Simulation summary

Compound; Symmetry; Functional; Mean atomic volume [Å³/atom]; experiment
tetragonal SnCuO₂; P4mm; PBE+D3(BJ); 15; -
tetragonal BaNbMnAs₂; I4̄m2; DFT-PBEsol; 22; -
zinc-blende CdS; F-43m; DFT-PBEsol; 25; volume 24.81 Å³/atom (diffraction)
monoclinic GaSc₃N₄; Cm; PET-MAD-S 1.6+D3(BJ) (machine-learned potential); 13; -
B1 NaF; -; DFT-PBEsol; 12; volume 12.49 Å³/atom (341 K, diffraction)
tetragonal AlGaSb₂; P4̄m2; revPBE; 31; -
cuprite (Cu₂O); -; DFT-PBE; 13; volume 12.96 Å³/atom (diffraction)
orthorhombic K₂AuBi; Cmcm; DFT (LDA); 32; -